1. TiSnSe2Te2, atomically thin sheet, on the lattice of HfSnSe2Te2: DFT-PBE density of states within about 0.2 eV of the Fermi level 0.332 states/eV per atom
2. W2Mo2STe7, atomically thin sheet: rev-vdW-DF2 density of states within about 0.2 eV of the Fermi level 0.259 states/eV per atom
3. rocksalt barium monosulfide (Fm-3m), +1.5% biaxial strain in the (001) plane, other dimensions held: DFT-PBE (remark: doubtful) mean electron effective mass 0.45 electron masses
4. monoclinic ZrSn3O8 (P2): PET-OMat-S (machine-learned potential) volume 12.5 Å³ per atom
5. rhombohedral Ga2Al5P2As5 (R3m): DFT-PBE hole mass (harmonic mean over directions) 0.218 m_e
6. hexagonal MoSSe (P6_3mc), +2.4% biaxial strain in the (0001) plane, other dimensions held: rev-vdW-DF2 lowest optical phonon at the zone centre (negative if imaginary) 24.70 cm⁻¹
7. trigonal Ga8Te2Se3S3 (P3m1): r2SCAN+rVV10 formation energy -0.62 eV per atom
8. monoclinic Pb3HfTi2O9 (Cm): DFT (LDA) lowest optical phonon at the zone centre (negative if imaginary) 33.92 cm⁻¹
9. Cs2BaSnI6 (P4/m), -1% biaxial strain in the (001) plane: DFT-PBEsol strain normal to the (001) plane 0.373 %
10. cubic dilithium sulfide: PBE0 calculated smallest direct gap 5.971 eV
11. rocksalt scandium monocarbide: DFT (LDA) volume 12.1 Å³ per atom
12. V4CN3 (P3m1), at 3 GPa: optB88-vdW volume 10.8 Å³ per atom
13. tetragonal Au2Sb (P4/nmm): LDA (VWN) density of states within about 0.2 eV of the Fermi level 0.444 states/eV per atom
14. rocksalt lead monoselenide (Fm-3m): PET-OMAD-S (machine-learned potential) bulk modulus 48 GPa [measured: bulk modulus = 54.1 GPa]
15. rhombohedral Fe2Co2PdPtMnNi (R3m): DFT (r2SCAN) volume 12.9 Å³ per atom
16. monoclinic YSc4InN6 (C2/m), +2.4% biaxial strain in the (001) plane, other dimensions held: DFT (r2SCAN) hole mass (harmonic mean over directions) 0.490 m_e, energy relative to the unstrained cell 19.93 meV/atom, mean in-plane stress, positive in tension 10.71 GPa